[DFT-HSE06] Mg3S2Te (P3m1): calculated lowest direct band-gap energy E_dir = 2.115 eV
[WC] TiMoCo4 (F-43m, #216): mean density of states in a window of roughly ±0.2 eV centred on E_F = 1.746 states/eV per atom
[DFT-r2SCAN] Mg3CdTe4 (P-43m), +3.38% shear strain between [001] and [110]: calculated band gap E_g = 2.20 eV [measured: Mg3CdTe4 (alloy, F-43m): band gap = 2.8 eV (film)]
[DFT-HSE06] CaMn2Sb2 (P-3m1, #164): calculated band gap E_g = 0.86 eV
[DFT-PBE] In5PAs4 (I-4, #82), -2% [100] uniaxial strain: strain energy per atom = 1.830 meV/atom, uniaxial stress (tension positive) = -1.003 GPa
[DFT-PBEsol] Al2PBi (P3m1), +0.8% biaxial strain in the (11-20) plane: unit-cell edge length a = 4.180 Å, c-axis length = 20.74 Å, crystal density = 4.699 g/cc, mean nearest-neighbor separation = 2.491 Å, shortest center-to-vertex distance in the P coordination polyhedron = 2.377 Å, longest P bond length in the first coordination shell = 2.505 Å
[DFT-PBE] hexagonal close-packed Ni: magnetization M = 0.65 μB/atom [measured: Ni (fcc): saturation moment per atom = 0.62 μB (total moment, extrapolated to 0 K, spontaneous magnetisation)]
[GFN1-xTB (tight binding)] SnSi5 (Imm2, #44), biaxial ε_∥ = -2%, (001) plane: wavenumber of the lowest-lying optical phonon at the Brillouin zone centre (negative if imaginary) = 69.48 cm-1